First-principles data

Mg3BN3 (P63/m), at 12 GPa | DSH | calculated smallest direct gap 4.684 eV
orthorhombic SnS (Pnma, no. 62), 1 GPa | HSEsol | calculated smallest direct gap 1.449 eV [experiment: SnS (alpha-SnS, orthorhombic Pnma) at ambient pressure: smallest direct gap 1.39 eV (single crystal, 27 K, spectroscopic ellipsometry)]
Ti3Sb (Pm-3m) | HSE06 | density of states within about 0.2 eV of the Fermi level 0.950 states/eV per atom | mean Fermi velocity 2.265 10⁵ m/s
Ga2PBi (I-42d) | PET-MAD-S 1.6 (machine-learned potential) | formation energy -0.20 eV/atom
YScCS (R3m, no. 160) | PET-OMat-S (machine-learned potential) (remark: without LO-TO splitting) | highest zone-center phonon 489 cm-1
CaAuZn₃ (I4mm, no. 107) | HSE06 | formation energy -0.36 eV/atom
ScAuAg (I4mm) | r2SCAN | lattice constant a 3.540 Å | lattice constant c 8.803 Å | density 10.53 g/cm³ | mean distance to the nearest neighbour 2.870 Å
ordered GaP₀.₅Sb₀.₅ (R3m, no. 160), (0001) in-plane biaxial strain of +2.4%, no out-of-plane cell relaxation | MACE-MPA-0 (machine-learned potential) (remark: without LO-TO splitting) | highest zone-center phonon 338 cm-1
LaAgCdSb₂ (P3m1, no. 156), 4 GPa | HSE06 | volume 27.0 Å³/atom
SrCuSbF (P4/nmm, no. 129) | PET-MAD-S 1.6 (machine-learned potential) | lowest optical phonon at the zone centre (negative if imaginary) 65.35 cm⁻¹
SrSnS₃ (Pnma, no. 62) | HISS | calculated smallest direct gap 1.732 eV
Ca2Mn4PbGe3 (Amm2) | SOGGA | volume 17.8 Å³/atom
Ti₃Zn₂Ga (P4/mmm, no. 123), -1.5% (001) biaxial strain | AM05 | volume 14.7 Å³/atom
Pb₇SnSe₈ (Fm3̄m, no. 225) | r2SCAN (remark: without LO-TO splitting) | highest zone-center phonon 146 cm-1
Sc₂AlN₃ (Immm, no. 71), [001] axis strained uniaxially by -1% | PBEsol | lowest optical phonon at the zone centre (negative if imaginary) 99.29 cm⁻¹
Sc₃Tl₂InS₆ (C2/m, no. 12) | r2SCAN | formation energy -1.59 eV/atom
Sc₃Ni₂Cd (P4/mmm, no. 123) | HSE06 | elastic constant C33 128.5 GPa | elastic constant C44 51.33 GPa | Poisson's ratio (Hill average) 0.287 | longitudinal speed of sound in a polycrystal 5.101 km/s | transverse speed of sound in a polycrystal 2.786 km/s | elastic Debye temperature 353.9 K
ZnAgGaTe₃ (Cm, no. 8) | HSE06 (remark: doubtful) | hole mass (harmonic mean over directions) 0.235 m_e
Fe3Co4Ge (P4/mmm), at 2 GPa | HSE06 | magnetic moment 2.00 μB/atom
LiBeZrAu (F-43m) | PBEsol | formation energy -0.28 eV/atom
HfNbMo6 (P4/mmm) | rev-vdW-DF2 | volume 16.3 Å³/atom
Ag₃Ga₃S₃Te₂Se (P31m, no. 157) | r2SCAN | density of states within about 0.4 eV of the Fermi level 0.461 states/eV per atom
VAsP (C2/m, no. 12) | r2SCAN | density 5.799 g/cm³ | mean distance to the nearest neighbour 2.445 Å | lattice constant a 8.732 Å | lattice constant b 3.200 Å | lattice constant c 7.345 Å | β of the conventional cell 118.9 °
bct Si (I4/mmm, no. 139), [001] axis strained uniaxially by +1.5% | r2SCAN | lattice constant a 6.628 Å | lattice constant c 3.899 Å | density 2.178 g/cm³ | mean distance to the nearest neighbour 2.356 Å | shortest distance from Si to its first shell of neighbours 2.356 Å | longest distance from Si to its first shell of neighbours 2.379 Å [experiment: unstrained Si (diamond cubic, Fd-3m): density 2329 kg/m³ (298 K)]